compound; space group; case; theory; remark; result; expt.
IrPtLaP2; I-4m2, tetragonal; -; PET-OMAD-S (machine-learned potential); "doubtful: it relaxed to a cell whose proportions differ from the given one's by over 8%; without LO-TO splitting"; maximum zone-center phonon frequency (no LO-TO splitting) 363 1/cm; -
HfBiCuS4; Imma, orthorhombic; -; rVV10; -; calculated band gap 0.44 eV; -
Sn2CoI6; C2/m, monoclinic; fixed CoPb2I6 cell; LDA; -; total magnetic moment per atom 0.33 μ_B/atom; -
YPd2Al3; P6/mmm; -; r²SCAN; without LO-TO splitting; maximum zone-center phonon frequency (no LO-TO splitting) 457 1/cm; -
AlBN2; Pmc21, orthorhombic; P = 4 GPa; HSE06; -; calculated minimum direct energy gap 6.170 eV; -
Zn2CdO3; P3m1, trigonal; -; AM05+U; -; atomic volume 12.4 Å^3/atom; -
Ir3Cr; Pm-3m, cubic; ε_biax = -0.75% in the (110) plane; PBEsol; -; lowest Γ-point phonon frequency excluding acoustic modes (imaginary reported as negative) 125.4 1/cm; -
3R-MoSe2; R3m; -; GFN1-xTB (tight binding); doubtful: it relaxed to a cell whose proportions differ from the given one's by over 8%; lowest Γ-point phonon frequency excluding acoustic modes (imaginary reported as negative) 131.2 1/cm; -
Ge2Sc; Fmmm, orthorhombic; -; HSE06; -; N(E) within ~0.4 eV of E_F 0.418 states/eV per atom; -
GaMoTa2; P4/mmm, tetragonal; -; PBEsol; -; formation energy per atom -0.18 eV per atom; -
GaInAlBAs4; Pm, monoclinic; -; PET-OMAD-S (machine-learned potential); -; "isotropic aggregate V_P 4.934 km/s; transverse elastic wave velocity in the polycrystal 2.779 km/s; elastic-constant Debye temperature T_D 331.4 K"; -
Ga3AlSb4; P-43m; at 8 GPa; r²SCAN; -; "unit cell dimension a 5.918 Å; volumetric mass density 5.793 g/cc; average nearest-neighbor distance 2.561 Å; minimum first-shell distance around Al 2.571 Å; longest Al–X distance (X = first-shell neighbor) 2.571 Å; change in cell volume -10.78 %"; -
IrMoVTi; F-43m, cubic; -; PBEsol; -; "N(E) within ~0.2 eV of E_F 0.389 states/eV per atom; mean carrier speed at the Fermi energy 3.208 10⁵ m/s; G_H 121.8 GPa; E_Hill 314.9 GPa; c11 472.8 GPa; c12 142.7 GPa"; -
AgNa3Te; P63/m, hexagonal; -; SevenNet-l3i5 (machine-learned potential); -; lowest Γ-point phonon frequency excluding acoustic modes (imaginary reported as negative) -33.33 1/cm; -
CdMg3At8; I-42m, tetragonal; -; LDA; -; atomic volume 41.2 Å^3/atom; -
In2LiPd; Fm-3m, cubic; -; PBEsol; -; "N(E) within ~0.2 eV of E_F 0.261 states/eV per atom; mean carrier speed at the Fermi energy 10.47 10⁵ m/s"; -
HgCd2Se3; Cc, monoclinic; +1.5% biaxial strain parallel to (001), zero out-of-plane strain; r²SCAN; -; lowest Γ-point phonon frequency excluding acoustic modes (imaginary reported as negative) 25.59 1/cm; -
GaB4N4Sb; Imm2; -; PBEsol; -; N(E) within ~0.2 eV of E_F 0.133 states/eV per atom; -
Ti6ZnSb2; P-62m; -; PET-OMAD-S (machine-learned potential); -; atomic volume 17.5 Å^3/atom; -
β-BeO; -; under uniaxial strain of +1% in the [001] direction; HSE06; -; calculated minimum direct energy gap 9.084 eV; unstrained BeO (wurtzite, P63mc): band gap = 10.6 eV
LaAuSe2; Pnnm; on the lattice of LaAuS2; PBEsol; -; calculated minimum direct energy gap 1.201 eV; -
AlSc2LuN4; R3m, rhombohedral; -; HSE06; -; calculated band gap 1.18 eV; -
MgScAu2; P4/mmm; -; PBEsol; -; intrinsic resistivity at 300 K 13.4 μΩ·cm; -
ZrSi4C5; P3m1, trigonal; -; r²SCAN; -; calculated minimum direct energy gap 1.278 eV; -